First-principles data

Ta2MnFe (space group Fm-3m, cubic), (110)-oriented surface, 4.3 Å thick by LDA (VWN) -> magnetization M 0.24 μB per atom
CsRb2K2LiBi2 (space group R-3m, rhombohedral) by rev-vdW-DF2 -> atomic volume 43.5 A^3/atom
Co2N (space group Pnnm, orthorhombic), (100)-oriented surface, 4.2 Å thick by DFT-PBEsol -> spin polarization ratio near the Fermi energy -61.92 %, largest local magnetic moment (spin contribution) 0.565 Bohr magnetons
Mo2CoB2 (space group Immm, orthorhombic), (100)-oriented surface, 9.4 Å thick by r2SCAN+rVV10 -> density of states within about 0.2 eV of the Fermi energy 0.548 states/eV per atom
Rb2CdCl2Br2 (space group I4/mmm, tetragonal), I_Br defect, substituted fraction x = 1/10 by hybrid DFT (HSE06) -> calculated largest energy gap near the Fermi level 3.810 eV, calculated energy of the lowest unoccupied state relative to the highest occupied state 3.810 eV
Ga2PBi (space group I-42d, tetragonal) by hybrid DFT (HSE06) -> calculated largest energy gap near the Fermi level 0.444 eV, calculated energy of the lowest unoccupied state relative to the highest occupied state 0.444 eV
Hf3TiS4Se4 (space group Pm, monoclinic), 2D slab, N = 2 layers by r2SCAN+D3(BJ) -> cleaving energy 0.37 J m⁻²
NbReS4 (space group P-1, triclinic), 2D slab, layer count 1 by HSE06+D3(BJ) (remark: doubtful) -> calculated minimum direct energy gap 0.800 eV [lab value: NbReS4 (alloy, P-6m2): optical gap 1.03 eV (1 layer, FTIR absorption onset)]